Computed values

With DFT (PBEsol), we obtain for ScRuPtSn (I-4m2) an average volume per atom of 16.5 Å³ per atom. Calculations on ordered Ga0.5Al0.5P0.25Sb0.25As0.5 (Pm) with WC yield an average volume per atom of 23.7 Å³ per atom. With DFT (r2SCAN), we obtain for IrRu8 (I4/mmm) an average volume per atom of 13.6 Å³ per atom. With DFT (PBEsol), we obtain for Ca6Sc2Cu3Au5 (I4mm) an average volume per atom of 21.2 Å³ per atom. Calculations on Ba4SrTa4O15 (P-3m1) with SevenNet-l3i5 (machine-learned potential) yield an average volume per atom of 14.7 Å³ per atom. With DFT (PBEsol), we obtain for Rb2PdF6 (Fm-3m) an average volume per atom of 17.4 Å³ per atom. In the lab, it shows a volume of 17.48 Å³/atom (diffraction). With MACE-MPA-0+D3(BJ) (machine-learned potential), we obtain for RbCdIrCl6 (P312) an average volume per atom of 29.5 Å³ per atom. Calculations on FeCoPd2Mn2Ni2 (P2/m) with PET-OMat-S (machine-learned potential) yield an average volume per atom of 12.6 Å³ per atom. With DFT (r2SCAN), we obtain for W2Ni3IrCo2 (Pm) (remark: doubtful: the cells may be in different spin or electronic states, so their differences needn't come from the stated change) an average volume per atom of 12.0 Å³ per atom. With r2SCAN+rVV10, we obtain for BaScAgS2Se (Cmcm) an average volume per atom of 23.6 Å³ per atom. Calculations on Mg2Zn2Al (P4/mbm) with DFT (r2SCAN) yield an average volume per atom of 18.1 Å³ per atom. Calculations on Hf3WC4 (C2/m) with MACE-MPA-0 (machine-learned potential) yield an average volume per atom of 11.9 Å³ per atom. Calculations on La3Rh2PtSn3 (P-62m) with DFT (r2SCAN) yield an average volume per atom of 23.3 Å³ per atom. Calculations on Fe3Ge (Fm-3m) with DFT (PBEsol) yield an average volume per atom of 11.3 Å³ per atom. Experimentally, Fe3Ge (P63/mmc) has a volume of 12.21 Å³/atom (diffraction). With hybrid DFT (HSE06), we obtain for MgAg2I4 (I-42m) an average volume per atom of 39.3 Å³ per atom. Calculations on NbCuAl (I4mm) with DFT (r2SCAN) yield an average volume per atom of 14.7 Å³ per atom.